Calculated properties

formula; space group; system; experiment; theory; remark; result
GaZr2Mg2; I4/mmm; -; -; DFT-r2SCAN; -; volume 21.0 Å³/atom
Ti2SnSe6; R-3; -; -; rSCAN; doubtful: it includes the strain energy of another functional's geometry; energy of formation -0.94 eV/atom
Fe; Fm-3m; -; Fe (Im-3m): band gap 0 eV (a metal, no gap); LAK; doubtful; calculated band gap 0.00 eV
CoNb3; Pm-3n; -; -; DFT-r2SCAN; -; volume 16.2 Å³/atom
LaGa6Pd; P4/mmm; -; a = 4.376, c = 7.923 Å (single crystal, single-crystal X-ray diffraction); DFT-r2SCAN; -; "density 7.269 g/cm³; mean distance to the nearest neighbour 2.628 Å; lattice constant a 4.388 Å; mean distance from the Pd site to its 8 nearest neighbours 2.570 Å"
SnHg4Se5; I4/mmm; -; -; r2SCAN+SOC; -; density of states within about 0.2 eV of the Fermi level 0.258 states/eV per atom
V2B3; Cmcm; +2% (001) biaxial strain; unstrained V2B3 (Cmcm): volume 8.41 Å³/atom (diffraction); DFT-HSE06; -; volume 8.4 Å³/atom
BeCN2; I-4m2; under 10 GPa pressure; -; DFT-HSE06; -; calculated smallest direct gap 5.273 eV
LaCsS2; P6_3/mmc; -; -; DFT-PBEsol; -; "elastic constant C33 67.00 GPa; elastic constant C44 19.63 GPa; Poisson's ratio (Hill average) 0.276; longitudinal speed of sound in a polycrystal 3.916 km/s; transverse speed of sound in a polycrystal 2.178 km/s; elastic Debye temperature 228.9 K"
InCu5Sn2; Amm2; -; -; DFT-HSE06; -; calculated band gap 0.00 eV
VW3C2N2; R-3m; same cell size and shape as Ti3VC2N2; -; MS-B86bl; -; calculated band gap 0.00 eV
K2PbZnF6; Fm-3m; -; -; DFT-PBEsol; -; calculated band gap 3.64 eV